HSE06 hybrid DFT run on tetragonal PbSnF4 (P4/nmm) finished: formation energy = -2.32 eV per atom
r2SCAN meta-GGA run on OsBe2 (P6_3/mmc) finished: highest vibration at Γ, without the longitudinal shift = 781 cm⁻¹, lowest optical vibration = 109 cm⁻¹, root-mean-square frequency of the vibrations = 446 cm⁻¹
r2SCAN meta-GGA run on Be2BN (P-3m1) finished: states at Fermi level = 0.086 per eV per atom
HSE06 hybrid DFT run on TiSnO3 (P-31m) finished: calculated band gap = 3.17 eV; vs experiment: TiSnO3 (R-3): band gap 1.82 eV (powder, diffuse reflectance)
r2SCAN meta-GGA run on Ra4Hg (I4/m) finished: energy above competing phases = 30 meV/atom, states at Fermi level = 1.33 per eV per atom
r2SCAN meta-GGA run on Li2MgBi (Fm-3m) finished: volume = 20.8 Å³ per atom
GW (G0W0 from r2SCAN) run on Cs2Se (Pnma) finished: calculated band gap = 3.78 eV
r2SCAN meta-GGA run on CdBeF4 (I4_1/a), temperature: 300 finished: lattice thermal conductivity in its best direction at 300 K by the Boltzmann equation in r2SCAN = 4.01 W/(m K), lattice thermal conductivity in r2SCAN at 300 K in the worst direction = 2.66 W/(m K), ratio of the lattice thermal conductivity in r2SCAN at 300 K in the best direction to that in the worst = 1.5, mean lattice thermal conductivity with one isotope of each element at 300 K by the Boltzmann equation in r2SCAN = 3.58 W/(m K), mean width of the phonons, as a share of their frequency, at 300 K by the Boltzmann equation in r2SCAN = 2.8 %, share of the lattice thermal conductivity that is tunnelling between modes at 300 K by the Boltzmann equation in r2SCAN = 11 %
HSE06 hybrid DFT run on TlPb(CO3)F (P-6m2) finished: calculated least direct gap = 3.95 eV
r2SCAN meta-GGA run on NaYCr2O8 (I-4m2) finished: density = 3.62 g/cm³, energy above competing phases = -32 meV/atom, cohesive energy = 5.31 eV/atom
r2SCAN+rVV10 run on TlCNO (Ima2) finished: formation energy = 0.21 eV per atom
r2SCAN meta-GGA run on ZrCr2H4 (I4_1/a) finished: volume = 8.7 Å³ per atom